{"compound": "GaMn₂B₆", "space_group": "R-3m, no. 166", "method": "r2SCAN+rVV10", "density of states within about 0.2 eV of the Fermi level [states/eV per atom]": 0.365, "spin polarisation near the Fermi level [%]": 23.83, "largest spin moment on one atom [μB]": 3.512}
{"compound": "CuSi", "space_group": "Immm, no. 71", "system": "at 5 GPa", "method": "r2SCAN", "longest distance from Cu to its first shell of neighbours [Å]": 2.704, "change in volume [%]": -3.710}
{"compound": "Ir₂FeMn", "space_group": "I-4m2, no. 119", "method": "WC", "net moment [μB/atom]": 1.10}
{"compound": "Mg₂SrAsP", "space_group": "P3m1, no. 156", "system": "1 + 1 superlattice", "method": "PBEsol+D3", "hole mass (harmonic mean over directions) [m_e]": 0.281}
{"compound": "Rh2O3(II)-type Ga₂O₃", "system": "-1% uniaxial strain along [001]", "observed": "unstrained Ga2O3 (monoclinic, C2/m): band gap 4.9 eV", "method": "HSE06", "computed band gap [eV]": 4.32}
{"compound": "brownmillerite-type Al₂Ca₂O₅", "method": "r2SCAN", "static permittivity": 11.6}
{"compound": "FeCeGe₃", "space_group": "I4mm, no. 107", "system": "at 7.5 GPa", "method": "PET-OMat-S (machine-learned potential)", "lowest optical phonon at the zone centre (negative if imaginary) [cm⁻¹]": 111.7}
{"compound": "Ag2TeS3", "space_group": "Cc", "method": "HISS", "computed smallest direct gap [eV]": 2.294}
{"compound": "RhZnCu4", "space_group": "F-43m", "system": "on the lattice of RhAuCu4", "method": "r2SCAN", "mean distance to the nearest neighbour [Å]": 2.521, "mean distance from the Zn site to its 16 nearest neighbours [Å]": 2.827}
{"compound": "GaAuS₂", "space_group": "R-3m, no. 166", "method": "PBEsol", "energy of formation [eV/atom]": -0.42}
{"compound": "K2CuGaF6", "space_group": "C2/m", "method": "PBEsol+D3(BJ)", "volume [Å³/atom]": 17.5}
{"compound": "Ge₆STe₅", "space_group": "P-3m1, no. 164", "method": "r2SCAN", "density [g/cm³]": 6.018, "mean distance to the nearest neighbour [Å]": 2.926, "lattice constant a [Å]": 4.163, "lattice constant c [Å]": 20.33, "mean distance from the Ge site to its 6 nearest neighbours [Å]": 2.942}
{"compound": "KCl₂F", "space_group": "P4/mmm, no. 123", "system": "on the lattice of RbCl2F", "method": "DD-r2SCANH", "computed smallest direct gap [eV]": 5.961}
{"compound": "Ga₂InCd₃Sb₃S₃", "space_group": "Cm, no. 8", "method": "MACE-MPA-0 (machine-learned potential)", "energy of formation [eV/atom]": -0.37}
{"compound": "MnCo", "space_group": "Pmma", "system": "+1% biaxial strain in the (001) plane, other dimensions held", "method": "r2SCAN", "density of states within about 0.2 eV of the Fermi level [states/eV per atom]": 0.874, "mean Fermi velocity [10⁵ m/s]": 3.025, "energy relative to the unstrained cell [meV/atom]": 4.757, "mean in-plane stress, positive in tension [GPa]": 7.205}
{"compound": "Pb₂NaKBr₆", "space_group": "R3, no. 146", "system": "+0.8% uniaxial strain along [1-100]", "method": "r2SCAN", "lattice constant a [Å]": 7.830, "lattice constant c [Å]": 20.53, "density [g/cm³]": 4.393, "mean distance to the nearest neighbour [Å]": 3.032, "shortest distance from Pb to its first shell of neighbours [Å]": 3.011, "longest distance from Pb to its first shell of neighbours [Å]": 3.065}
{"compound": "SnGe₃Si₆", "space_group": "Imm2, no. 44", "system": "-3% biaxial strain in the (100) plane", "method": "Hartree-Fock", "computed smallest direct gap [eV]": 5.424}
{"compound": "2H-TaSe₂", "space_group": "P6₃/mmc, no. 194", "system": "+1.6% uniaxial strain along [1-100]", "observed": "unstrained TaSe2 (P63/mmc): band gap 0 eV (a metal, no gap)", "method": "HSE06+D3(BJ)", "computed band gap [eV]": 0.00}
{"compound": "rhombohedral NbKO₃", "space_group": "R3m, no. 160", "system": "+0.75% uniaxial strain along [1-100]", "observed": "unstrained NbKO3 (Amm2): static permittivity 700 (293 K, approximate value)", "method": "r2SCAN", "remark": "doubtful: the cells may differ in a second way, such as a distortion that only some of them made, so their differences needn't come from the stated change", "static permittivity": 33.6}
{"compound": "CuZnBa₂", "space_group": "P4/mmm, no. 123", "method": "r2SCAN+D3(BJ)", "remark": "doubtful", "mean Fermi velocity [10⁵ m/s]": 3.758}
{"compound": "L12-ordered CuPt₃", "method": "r2SCAN", "remark": "doubtful", "mean Fermi velocity [10⁵ m/s]": 4.231}
{"compound": "infinite-layer CuSrO₂", "method": "r2SCAN", "remark": "doubtful", "Drude plasma energy (along c) [eV]": 0.393}
{"compound": "Ni2Sn", "space_group": "P4/nmm", "method": "HSE06", "remark": "doubtful: it includes the strain energy of another functional's geometry", "energy of formation [eV/atom]": -0.11}
{"compound": "Ti₃ZrS₈", "space_group": "R-3m, no. 166", "system": "at 6 GPa", "method": "r2SCAN", "volume [Å³/atom]": 18.9}
{"compound": "SnCaS₂", "space_group": "P4/mmm, no. 123", "method": "r2SCAN", "volume [Å³/atom]": 23.9}
{"compound": "HfS₂", "space_group": "P6₃mc, no. 186", "method": "r2SCAN+D3(BJ)-ATM", "volume [Å³/atom]": 22.8}
{"compound": "Ge₂TiF₈", "space_group": "C2/m, no. 12", "method": "r2SCAN+rVV10", "computed smallest direct gap [eV]": 2.873}
{"compound": "Au₂PdTi", "space_group": "Pmmn, no. 59", "method": "EAM (force field)", "bulk modulus [GPa]": 148}
{"compound": "Al5N2As3", "space_group": "Imm2", "method": "r2SCAN", "energy of formation [eV/atom]": -0.75}
{"compound": "Ni5GaAs", "space_group": "P4/mmm", "method": "PBEsol", "energy of formation [eV/atom]": -0.32}
{"compound": "monoclinic As₂Te₃", "system": "-4.5% uniaxial strain along [001]", "method": "SevenNet-l3i5+D3(BJ) (machine-learned potential)", "energy relative to the unstrained cell [meV/atom]": 2.686, "uniaxial stress, positive in tension [GPa]": -0.721}
{"compound": "V4SiS8", "space_group": "F-43m", "method": "PBEsol", "density of states within about 0.4 eV of the Fermi level [states/eV per atom]": 0.568, "spin polarisation near the Fermi level [%]": 6.95, "largest spin moment on one atom [μB]": 0.374}